Q: What does DFT (r2SCAN) give for AlHf3N (Cmcm, #63)?
A: The formation energy is -1.05 eV/atom.

Q: What does DFT-PBEsol give for Bi2PbS4 (R-3m, #166)?
A: The cell volume per atom is 25.7 Å³/atom.
Experimentally, Bi2PbS4 (Pnma) has a volume of 24.86 Å³/atom (diffraction).

Q: What does Boltzmann equation in PET-OMAD, on a structure that the potential relaxed and DFT didn't give for calcite-type InBO3 (R-3c, #167) (temperature: 300)?
A: The direction-averaged lattice thermal conductivity at room temperature from the phonon BTE with a machine-learning interatomic potential is 15.67 W/m-K, the κph at room temperature along the most thermally conductive direction, from the BTE using a machine learning potential (MLP) is 16.23 W/m-K, the lattice thermal conductivity along the least conductive direction at room temperature (BTE, machine-learned potential) is 15.39 W/m-K, the ratio of largest to smallest principal lattice thermal conductivity at room temperature from the phonon Boltzmann equation with a machine-learnt potential is 1.05, the isotropic average of κl at room temperature in the absence of isotopic disorder (MLFF-based Boltzmann transport calculation) is 15.78 W/m-K and the mean relative phonon linewidth at room temperature (BTE, machine-learning potential) is 1.2 %.

Q: What does the Wannier-Mott model (on r2SCAN's masses and permittivity) give for AuRb (Pm-3m, #221)?
A: The exciton Bohr radius (Wannier-Mott model) is 25.2 Å and the excitonic binding energy EB from the Mott–Wannier model is 0.053 eV.

Q: What does Boltzmann equation in r2SCAN give for Na2Pt(BO3)2 (R-3)?
A: The average lattice thermal conductivity at room temperature from the Boltzmann transport equation with r2SCAN is 7.99 W/m-K and the lattice thermal conductivity κL at room temperature with 20 nm grains (r2SCAN) is 3.5 W/m-K.

Q: What does DD-r2SCANH with spin-orbit coupling give for alpha-ZrNI (Pmmn, #59)?
A: The bandgap difference (lowest direct − fundamental, DD-r2SCANH) is 0.00 eV.

Task: estimate the r2SCAN+rVV10, from the Fermi surface result for PdCaH2 (P4/mmm, #123).
Answer: average plasma frequency ωp 6.00 eV

Task: estimate the r2SCAN+rVV10 result for Sb(SO4)F (P-1).
Answer: computed band gap 4.79 eV

Task: estimate the DFT (r2SCAN) result for NbK2SbO6 (Fm-3m, #225).
Answer: clamped-ion dielectric permittivity ε(∞) 4.48, frequency of the lowest Γ-point optical mode 155 cm-1, ω_max(Γ) with LO–TO splitting 864 cm-1 and mean polar phonon frequency 271 cm-1

Q: What does DFT-PBEsol give for wolframite-type TaScO4?
A: The cell volume per atom is 11.5 Å³/atom.

Task: estimate the r2SCAN, of the electrons alone, at long wavelengths result for Li2CO3 (Cmc21).
Answer: refraction index 1.549 and n_max − n_min 0.122
As measured, Li2CO3 (monoclinic, C2/c) has a refractive index of 1.43 (at 589 nm, lower of two listed values).

Q: What does an optimally tuned hybrid with spin-orbit coupling give for AlSr2SbO6 (Fm-3m, #225)?
A: The computed band gap is 5.19 eV.

Task: estimate the DFT (r2SCAN) result for Ta2Ni2Ru (I4/mmm).
Answer: formation energy -0.34 eV/atom

Q: What does r2SCAN+rVV10 give for LuK2F5 (Cmcm, #63)?
A: The formation energy is -3.75 eV/atom.

Task: estimate the r2SCAN+rVV10 result for Cs2S (P-3m1).
Answer: cell volume per atom 44.0 Å³/atom
Experiment gives Cs2S (Pnma) a volume of 39.93 Å³/atom (diffraction).

Q: What does PBEsol, from the Fermi surface give for Cd2IrLa (Cmcm, #63)?
A: The average plasma frequency ωp is 3.33 eV.

Task: estimate the DFT (r2SCAN) result for YTc3B2 (P6/mmm).
Answer: magnetic moment per atom 0.00 μ_B/atom

Q: What does r2SCAN+rVV10, from the optical spectrum give for Th2Se4SCl (Pmm2, #25)?
A: The plasma frequency of the conduction electrons is 4.17 eV.

Task: estimate the PBEsol, at 300 K with vibrations result for AlB2-type HfB2 (P6/mmm).
Answer: PBEsol volume at room temperature including vibrational effects 9.83 Å³/atom
Experimentally, it has a volume of 9.90 Å³/atom (diffraction).

Task: estimate the DFT (r2SCAN) result for Mg3SrP (Pm-3m, #221).
Answer: formation energy -0.07 eV/atom

Task: estimate the PBE0 result for BaPbBr3Cl (Pmc21).
Answer: formation energy -1.81 eV/atom

Task: estimate the DFT (r2SCAN) result for FeLuB2 (Pnma, #62).
Answer: mass per unit volume 9.45 g/cm3, energy relative to competing phases 75 meV atom⁻¹, cohesive energy per atom 5.85 eV/atom and electronic density of states at the Fermi level N(EF) 0.28 per eV per atom

Q: What does DFT (r2SCAN) give for CdRbAs3O6 (P3, #143)?
A: The cell volume per atom is 17.7 Å³/atom.

Task: estimate the r2SCAN+rVV10 result for BiSI (P3m1, #156).
Answer: m*_DOS,e 1.83 m_e, lightest principal electron mass 1.25 m_e, effective electron mass mn* in the direction of largest mass 1.89 m_e, energy separation to the next conduction band at the CBM 0.71 eV, hole DOS mass 5.35 m_e and minimum eigenvalue of the hole effective-mass tensor 0.85 m_e

Task: estimate the DD-r2SCANH with spin-orbit coupling result for TaGaMg2O6 (R3, #146).
Answer: bandgap difference (lowest direct − fundamental, DD-r2SCANH) 0.05 eV

Q: What does r2SCAN+rVV10 give for TiGe2O6 (P-31m, #162) (spin-unpolarized)?
A: The mass per unit volume is 5.61 g/cm3 and the cohesive energy per atom is 5.68 eV/atom.

Q: What does r2SCAN+rVV10 give for InBO2 (P2_1, #4)?
A: The magnetic moment per atom is 0.00 μ_B/atom.

Q: What does DFT (r2SCAN) give for SnNaP (R3m, #160)?
A: The formation energy is -0.36 eV/atom.

Q: What does r2SCAN+rVV10 give for LiAsTe2 (R-3m, #166)?
A: The mass per unit volume is 5.52 g/cm3, the energy relative to competing phases is 54 meV atom⁻¹ and the cohesive energy per atom is 2.80 eV/atom.

Q: What does DFT (r2SCAN) give for SnCaRb2F6 (R-3, #148)?
A: The clamped-ion dielectric permittivity ε(∞) is 2.44, the frequency of the lowest Γ-point optical mode is -22 cm-1 and the ω_max(Γ) with LO–TO splitting is 434 cm-1.

Q: What does DFT-PBE give for SnAl6Ga4 (I4/mmm, #139) (wavelength: 633, thickness: 10)?
A: The C* is 0.00, the flat-surface solar absorptance is 7 %, the light transmittance τv of a layer of thickness 10 nm under daylight illumination is 10 %, the spectral bandwidth of optical hyperbolicity is 0.00 eV, the polarization contrast in reflectance at 633 nm is 1 points and the mean absorption cross section per unit volume of a small sphere in water at wavelengths from 400 to 700 nm is 2.0 μm² per μm³.

Q: What does DFT-PBEsol give for ε-Ti2N (P4_2/mnm, #136)?
A: The logarithmically averaged phonon energy ħω_log is 33.8 meV and the λ × mean-squared phonon energy is 536 meV².